First-principles data

GeS₂Sc₄Si (#119) (using the Y₄SiGeS₂ cell parameters) was studied in HSE06, where its calculated energy gap equals 0.0 eV.
S₂Sc₂Te (#71) (+1.5% biaxial strain parallel to (100)) was studied in GW (G₀W₀@HSE06), where its calculated energy gap equals 2.1 eV.
Within PBEsol+D3(BJ), BeCdSn2SbAs3 (Cm) is found to have a calculated energy gap of 0.0 eV.
Within evGW@r²SCAN, Ge₄Mg₂Se₃Te₃ (#8) is found to have a calculated energy gap of 0.8 eV.
LiNaMoSe4 (I-4) was studied in r²SCAN50, where its calculated energy gap equals 4.1 eV.
CaMgGe3 (Pmn21) was studied in PBEsol, where its calculated energy gap equals 0.0 eV.
Within HSE06, Cd₂SSe₃Sn (#8) is found to have a calculated energy gap of 2.1 eV.
Within PBEsol+D3(BJ), BaSr₂Te₄Zn (#10) is found to have a calculated energy gap of 0.4 eV.
Within r2SCAN, Ca9Te2Se (C2/m) is found to have a calculated energy gap of 0.0 eV.
Within LDA, CsRb3Sr2Ca2As4 (Fmm2) is found to have a calculated energy gap of 0.8 eV.
AuBrI₃K₅ (#8) was studied in HSE06, where its calculated energy gap equals 4.0 eV.
SrLa2 (I4/mmm) was studied in HSE06, where its calculated energy gap equals 0.0 eV.
BaCaHP (#186) was studied in HSE06, where its calculated energy gap equals 2.4 eV.
Within HSE06, B₂CaPt₆ (#191) is found to have a calculated energy gap of 0.0 eV.
CrB₄ (chromium tetraboride) (#71) (+0.8% biaxial strain parallel to (001)) was studied in HSE06, where its calculated energy gap equals 0.0 eV.
Within r²SCANh, scheelite-type yttrium orthoarsenate is found to have a calculated energy gap of 6.0 eV.
Within HSE06+D3, solid hydrogen peroxide (HO) (P41212) (at 8 GPa) is found to have a calculated energy gap of 7.4 eV.
Within revPBE0, β-mercury(II) sulfide (#216) is found to have a calculated energy gap of 1.1 eV. Experiment gives HgS (F-43m) an optical gap of 0.54 eV (film, absorption edge from transmission and reflection).
Within B3PW91, Cs₂Se₄TaTl (#121) is found to have a calculated energy gap of 3.7 eV.
Within DSH, Ba4AsSe2Br (P2/m) is found to have a calculated energy gap of 1.6 eV.
Within PBEsol, PtSn₄ (#68) is found to have a calculated energy gap of 0.0 eV. As measured, it has a band gap of 0 eV (orthorhombic PtSn4 type, metallic, no gap).
Within HSE06, PdTa₂ (#129) (shear strain of +1.5% between the [001] and [100] directions) is found to have a calculated energy gap of 0.0 eV.
Within PBEsol, Bi₂S₄Sr (#63) is found to have a calculated energy gap of 0.9 eV.
Within DD-PBE0, O₆SnSr₂Ti (#87) is found to have a calculated energy gap of 5.3 eV.
KCdP (P4/nmm) was studied in r2SCAN, where its calculated energy gap equals 1.0 eV.
Within DD-r²SCANH, GeSi (#4) (under uniaxial strain of -3% in the [100] direction, other dimensions fixed) is found to have a calculated energy gap of 1.1 eV. Measurements on Si0.5Ge0.5 (alloy, amorphous) find an optical gap of 1.43 eV (film, hydrogenated a-Si,Ge:H, about 50 at.% Ge, magnetron sputtered, Tauc plot).
Within PBEsol, AuBaIn₃ (#107) (+1% biaxial strain parallel to (110)) is found to have a calculated energy gap of 0.0 eV.
Within HISS, MgPd5 (Cmmm) (at 4.5 GPa) is found to have a calculated energy gap of 0.0 eV.
Within HSE06, Li6AsBi (P-6m2) is found to have a calculated energy gap of 0.7 eV.
Within LDA, Br₅IK₂Zr (#107) is found to have a calculated energy gap of 2.3 eV.
Li₃Ni (#123) (using the NiAu₃ cell parameters) was studied in HSE06, where its calculated energy gap equals 0.0 eV.
Within r²SCAN+rVV10, H₂HfSe (#166) (-2% biaxial strain parallel to (0001)) is found to have a calculated energy gap of 0.8 eV.